1. beta-cristobalite silicon dioxide in I4̄2d, +4.5% biaxial strain in (110), no Poisson relaxation: non-SCC DFTB (tight binding) (remark: without LO-TO splitting) ω_max(Γ) 1191 1/cm [experiment: unstrained SiO2 (P42/mnm): highest zone-centre phonon = 966.2 cm⁻¹ (Raman)]
2. NaCl-type gallium(III) nitride, +3% (110) biaxial strain: HSE06 (remark: without LO-TO splitting) ω_max(Γ) 230 1/cm [experiment: unstrained GaN (F-43m): highest zone-centre phonon = 552 cm⁻¹]
3. trigonal BeCd₂Zn₃Te₆ in P3m1: PBEsol (remark: without LO-TO splitting) ω_max(Γ) 464 1/cm
4. chalcopyrite cadmium tin phosphide, [110]–[001] shear strain: +4.5%: LDA (remark: without LO-TO splitting) ω_max(Γ) 350 1/cm
5. LiSr2AuO4 in P4/mmm: SG4 (remark: without LO-TO splitting) ω_max(Γ) 624 1/cm
6. calcia, uniaxially strained by -3% along [110]: PBEsol (remark: without LO-TO splitting) ω_max(Γ) 303 1/cm [experiment: unstrained CaO (Fm-3m): highest zone-centre phonon = 295 cm⁻¹ (infrared dielectric response)]
7. C15 NbCr₂ in Fd3̄m, +1.5% (001) biaxial strain: HSE06 (remark: without LO-TO splitting) ω_max(Γ) 421 1/cm
8. Au4In7Cu in P-43m: PET-OMAD-S (machine-learned potential) (remark: without LO-TO splitting) ω_max(Γ) 162 1/cm
9. monoclinic In₂Ga₂PSbAs₂ in Pm, cell parameters taken from In₂Al₂PSbAs₂: r²SCAN (remark: without LO-TO splitting) ω_max(Γ) 315 1/cm
10. monoclinic strontium pyroniobate in C2/m: r²SCAN (remark: without LO-TO splitting) ω_max(Γ) 868 1/cm [experiment: Sr2Nb2O7 (Cmc21): highest zone-centre phonon = 864.9 cm⁻¹ (300 K, Raman scattering)]
11. trigonal RbNaZn₂Sb₂ in P3̄m1: PBEsol (remark: without LO-TO splitting) ω_max(Γ) 210 1/cm
12. tetragonal AgCuSn in I4/mmm: LDA (remark: without LO-TO splitting) ω_max(Γ) 189 1/cm
13. orthorhombic In₄AlPAs₄ in Imm2, uniaxially strained by +2% along [100]: r²SCAN (remark: without LO-TO splitting) ω_max(Γ) 346 1/cm
14. hexagonal YAuIn in P6̄2m: PET-MAD-S 1.6 (machine-learned potential) (remark: without LO-TO splitting) ω_max(Γ) 159 1/cm
15. orthorhombic BaAu₂GeTe₄ in I222: r²SCAN (remark: without LO-TO splitting) ω_max(Γ) 223 1/cm
16. hexagonal titanium monoxide in P6̄m2: CHGNet 0.3.0 (machine-learned potential) (remark: without LO-TO splitting) ω_max(Γ) 304 1/cm